Computed values

* ilmenite LiNbO3, (11-20) in-plane biaxial strain of +2%: M06-SX computed minimum direct energy gap 6.177 eV [experiment: unstrained LiNbO3 (R3c): smallest direct gap 4.12 eV (optical absorption)]
* VPd2Pt in P4/mmm, (100) in-plane biaxial strain of -2.4%: GGA-PBEsol lowest zone-centre optic mode frequency (negative when imaginary) 116.9 cm^-1
* Hf2ZnCu in P4/mmm: WC V/N 17 Å^3/atom
* InAg2Sb in R-3m: MS0 V/N 22 Å^3/atom
* Hf2TaC2 in R-3m: GGA-PBEsol (remark: without LO-TO splitting) highest optical phonon frequency at Γ 638 cm^-1
* MoBr3 in C2/m, in the MoCl3 lattice: rVV10 maximum zone-centre vibrational frequency of the computational cell 318.3 cm^-1, highest spin moment of any atom 1.281 μB
* SrCu2 in Fd-3m: GGA-PBEsol (remark: without LO-TO splitting) highest optical phonon frequency at Γ 149 cm^-1
* RuCuZn in P4/nmm, in the RuCuAl lattice: r²SCAN lowest zone-centre optic mode frequency (negative when imaginary) 114.6 cm^-1
* NaFeS3 in R-3, -2% biaxial strain in the (0001) plane: r²SCAN strain perpendicular to the (0001) plane 1.952 %
* Mo2Ni4Al3Ga3 in I4/mmm: BEEF-vdW ΔE_f -0.3 eV atom⁻¹
* L12 Pt3Sn, (001) in-plane biaxial strain of -2%: PET-OMat-S (machine-learned potential) lowest zone-centre optic mode frequency (negative when imaginary) 76.88 cm^-1
* CdBe4S2Se3 in Imm2: HSE12s+SOC computed minimum direct energy gap 3.083 eV